Computed values

Within DFT-r2SCAN, Sc4RuZn(110) surface (P4/mmm) (film thickness 9.1 Å) is found to have a mean distance to the nearest neighbour of 2.735 Å, a distance between the film's outermost nuclei of 6.848 Å and a shortest distance between two atoms of 2.592 Å. CsInBr2 (C2/c) was studied in GW (G0W0@PBE), where its calculated band gap equals 3.9 eV. Within DFT-PBEsol, BIBO (BiB3O6) is found to have a lattice constant a of 7.020 Å, a lattice constant b of 5.210 Å, a lattice constant c of 6.565 Å, a density of 4.835 g/cm³, a mean distance to the nearest neighbour of 1.452 Å and a β of the conventional cell of 105.2 °. Measurements on BiB3O6 (C2) find a = 7.12, b = 4.995, c = 6.508 Å (four-circle X-ray diffraction, on the paper's own axes) and a density of 4.9 g/cm³. Within DFT-HSE06, Rb2KOCl (Cmcm) is found to have a lattice constant a of 4.173 Å, a lattice constant b of 14.36 Å, a lattice constant c of 9.879 Å, a density of 2.934 g/cm³, a mean distance to the nearest neighbour of 2.807 Å and a shortest distance between two atoms of 2.652 Å. Within DFT-r2SCAN, the (11-20) surface of La2LuScO6 (P-6m2) (5.6 Å film) is found to have an ionization potential of 4.4 eV. Within PET-OMat-S (machine-learned potential), HfPdAu2 (Pmmn) (remark: without LO-TO splitting) is found to have a highest zone-center phonon of 156 cm-1. Within rVV10, a Na_Ta center (site 1 of 2) in 6R-TaSe2 (1 of 8 replaced) is found to have a substitution energy of 1.5 eV. Ta4Cr(100) surface (I4/m) (film thickness 7.2 Å) was studied in DFT-HSE06 (remark: doubtful: it includes the strain energy of another functional's geometry), where its surface energy equals 3.3 J/m2. ScMo3Fe8 (P3m1) was studied in TM (remark: doubtful), where its density of states within about 0.4 eV of the Fermi level equals 1.123 states/eV per atom, its spin polarisation near the Fermi level equals 0.73 % and its largest spin moment on one atom equals 2.188 μB. Within DFT-HSE06, V substituting for Zn in rock-salt ZnO (Fm-3m) (3.7% V) (remark: doubtful: the cell may not be fully relaxed) is found to have a calculated widest gap near the Fermi level of 2.178 eV and a calculated gap between filled and empty levels of 0.573 eV. Measurements on undoped ZnO (P63mc) find a band gap of 3.4 eV (298 K). Within MACE-MPA-0 (machine-learned potential), NpOI (P4/nmm) (remark: doubtful: it includes the strain energy of another functional's geometry) is found to have a formation energy of -2.3 eV/atom. Within r2SCAN-L, a neutral Va_Au center in Pd4AuAl (C2/m) (supercell size: 36 atoms) is found to have a density of states within about 0.4 eV of the Fermi level of 0.580 states/eV per atom. Within r2SCAN+rVV10, Hg3STe2(010) surface (Imm2) (film thickness 6.7 Å) is found to have an ionization potential of 5.3 eV. Within DFT-r2SCAN, a neutral H_i center in CsVS2O8 (P-3) (36 atoms per supercell, pure elements as reference) is found to have a formation energy of 0.8 eV. Within DFT-PBEsol, SrZn2In (R3m) is found to have an elastic constant C13 of 26.68 GPa, an elastic constant C33 of 60.81 GPa, an elastic constant C44 of 24.13 GPa, a Poisson's ratio (Hill average) of 0.255, a longitudinal speed of sound in a polycrystal of 3.743 km/s and a transverse speed of sound in a polycrystal of 2.147 km/s. Within DFT-HSE06, a Pd_Rh center in BaRhPt2Ga4 (R-3m) (1 of 4 replaced) is found to have a density of states within about 0.4 eV of the Fermi level of 0.318 states/eV per atom. Li2UBr6 (C2/m) was studied in N12, where its magnetic moment equals 0.2 μB/atom. Within r2SCAN+D3(BJ)-ATM, C substituting for N (next to 3 Al and 1 In) in InAl4N5 (I-4) (1 in 20) (remark: doubtful: the cell isn't fully relaxed) is found to have a net spin moment of the cell of 1 μB and a largest spin moment on one atom of 0.415 μB. Within MACE-MPA-0 (machine-learned potential), K2TlPO4 (Imm2) (remark: without LO-TO splitting) is found to have a highest zone-center phonon of 949 cm-1. An ultrathin sheet of HfSnPtSe6 was studied in r2SCAN+rVV10, where its ionization potential equals 6.0 eV. Within MACE-MPA-0+D3(BJ) (machine-learned potential), Ca2BiAsO6 (Cmc2_1) is found to have a volume of 15 Å³/atom. Experiment gives it a volume of 14.75 Å³/atom (diffraction). ZnTe (F-43m) was studied in MACE-MPA-0 (machine-learned potential), where its formation energy equals -0.5 eV/atom. Measurements on ZnTe (F-43m) find a formation enthalpy of -120 kJ/mol, or -0.624 eV/atom (zincblende (B3), 298 K). Within HISS, a Cs_Fr center in FrLiMgTe2 (I-4m2) (1 of 5 replaced) is found to have a calculated widest gap near the Fermi level of 3.507 eV and a calculated gap between filled and empty levels of 3.507 eV. Within PET-OMAD-S (machine-learned potential), Mg2Pb3S3Se2 (R3m) is found to have an elastic constant C44 of 40.47 GPa, a Poisson's ratio (Hill average) of 0.287, a longitudinal speed of sound in a polycrystal of 3.796 km/s, a transverse speed of sound in a polycrystal of 2.075 km/s and an elastic Debye temperature of 240.9 K. Within DFT-r2SCAN, CdGeTeO6(11-20) surface (P312) (film thickness 5.1 Å) is found to have an ionization potential of 7.9 eV. Within r2SCAN+SOC, MgLaCuGa2(100) surface (I-4m2) (film thickness 6.4 Å) (remark: doubtful: it includes the strain energy of another functional's geometry) is found to have a surface energy of 1.2 J/m2. Within WC, a neutral Si_Ga center (4-fold site) in BaGa3Si (I4mm) (45 atoms per supercell, pure elements as reference) (remark: doubtful: it includes the strain energy of another functional's geometry) is found to have a formation energy of 0.5 eV. A Bi_Sn center (site 5 of 5) in CdSn7O8 (Amm2) (with 14.3% bismuth) was studied in r2SCAN+D3(BJ), where its lattice constant a equals 3.898 Å, its lattice constant b equals 7.380 Å, its lattice constant c equals 19.00 Å, its mean distance from the doped site to its 4 nearest neighbours equals 2.179 Å and its change in volume per atom equals -0.035 %. An Au_Pt center (next to 8 Nb and 4 Pt) in Nb2Pt3 (C2/m) (1 of 21 replaced) was studied in DFT (LDA) (remark: doubtful: it includes the strain energy of another functional's geometry), where its substitution energy equals 1.0 eV. Within HSEsol, α-WB(100) surface (I4_1/amd) (film thickness 6.2 Å) (remark: doubtful: it includes the strain energy of another functional's geometry) is found to have a surface energy of 4.2 J/m2. Within TASK, a Ca_Rb center in RbKS (Pnma) (1 of 8 replaced) is found to have a net spin moment of the cell of 1 μB and a largest spin moment on one atom of 0.124 μB. The (100) surface of CdSn4Se5 (I4/m) (14.0 Å film) was studied in DFT-PBEsol, where its ionization potential equals 4.2 eV.